DFT results

[GGA-PBEsol] Al₆NP₄As (space group Pm), Te_P defect (site 4 of 4), substituted fraction x = 1/8: calculated energy separation between the highest filled and lowest empty states = 0.000 eV
[r²SCAN+SOC] TiIn₃(100) slab (space group I4/mmm), thickness t = 4.2 Å: vacuum work function = 4.02 eV
[r²SCAN+SOC] Ge₅Si₂C (space group Pm), P_Ge defect (site 3 of 5), substituted fraction x = 1/20: N(E) within ~0.4 eV of EF = 0.115 states/eV per atom
[r2SCAN meta-GGA] Zr₂TiMo₃N₆ (space group P312), O_N defect, substituted fraction x = 1/18 (remark: doubtful: the cells may differ in a second way, such as a distortion that only some of them made, so their differences needn't come from the stated change): lattice parameter a = 5.088 Å, lattice parameter c = 5.721 Å, average bond length at the dopant site (6 nearest neighbors) = 2.287 Å, volumetric strain based on volume per atom = 0.614 %
[GGA-PBEsol] hcp Ba (space group P63/mmc), (10-10) surface, 3.8 Å film: vacuum work function = 2.38 eV; vs measured: Ba (bcc (A2), Im-3m): work function 2.56 eV (photoelectric)
[DFT-LDA] MgZn₂Te₃(100) slab (space group I4̄m2), thickness t = 10.9 Å: ionization potential (IP) = 5.55 eV
[Stillinger-Weber (force field)] Cd₂HgSeTe₂ (space group Cm): volume per atom = 31.7 Å3/atom
[EAM (force field)] Au7Ag6 (space group R-3m): K0 = 124 GPa
[rev-vdW-DF2] Pd₃Ag₂Sn(001) slab (space group P2/m), thickness t = 20.8 Å: N(E) within ~0.2 eV of EF = 0.338 states/eV per atom
[TPSS] B₄PAs₂Sb(010) slab (space group Cm), thickness t = 8.5 Å: E_vac − E_CBM = 4.71 eV
[GGA-PBEsol] Y₂Pt₆Al, slab cut parallel to the (001) plane, thickness t ≈ 12 Å (ordered-cell indices): vacuum work function = 4.78 eV
[LDA+SOC] UNi2In (space group Fm-3m), (110) surface, 4.5 Å film (remark: doubtful: it includes the strain energy of another functional's geometry): specific surface energy = 1.64 J/m^2
[GGA-PBEsol] AuInTe2 (space group I-42m), (001) surface, 13.8 Å film: specific surface energy = 0.09 J/m^2
[DFT-LDA] Rh₃Ga(111) slab (space group Pm3̄m), thickness t = 6.6 Å: N(E) within ~0.2 eV of EF = 1.196 states/eV per atom
[GGA-PBEsol] MnPd₂Ga(100) slab (space group I4/mmm), thickness t = 7.9 Å: vacuum work function = 4.49 eV
[GGA-PBEsol] Ru3CoNi2Al6 (space group I4/mmm), neutral Al vacancy (14-fold site), 24-atom cell, from the pure elements: E_form = 3.76 eV
[PBEsol0] tetragonal YNbO₄: calculated largest eigenvalue gap in the neighborhood of the Fermi level = 6.314 eV, calculated energy separation between the highest filled and lowest empty states = 6.314 eV; vs measured: YNbO4 (C2/c): band gap 4.1 eV (powder, absorption edge and luminescence excitation)
[BLYP] Bi₄Ta₂O₁₁ (space group P1̄) (remark: doubtful: it includes the strain energy of another functional's geometry): formation energy = -2.02 eV/atom
[rVV10] ScSbSe₂Te (space group Cm): electron effective mass = 0.49 mₑ
[HISS] Ta6Al7, (10-11) film, about 13 Å thick: calculated bandgap = 0.00 eV
[BEEF-vdW] RhPd₃ (space group Pm3̄m), neutral V_Pd defect, Rh-rich limit, 32-atom supercell: E_form = 1.41 eV
[PET-OMat-S (machine-learned potential)] Sc2InGa4AlAs8 (space group Pm): K0 = 55 GPa
[r2SCAN meta-GGA] NaO (space group P6₃/mmc), neutral Heᵢ defect, O-rich limit, 32-atom supercell: E_form = 0.69 eV
[PET-OMat-S (machine-learned potential)] Cu3ScAl2SiSe8 (space group P-4): volume per atom = 23.5 Å3/atom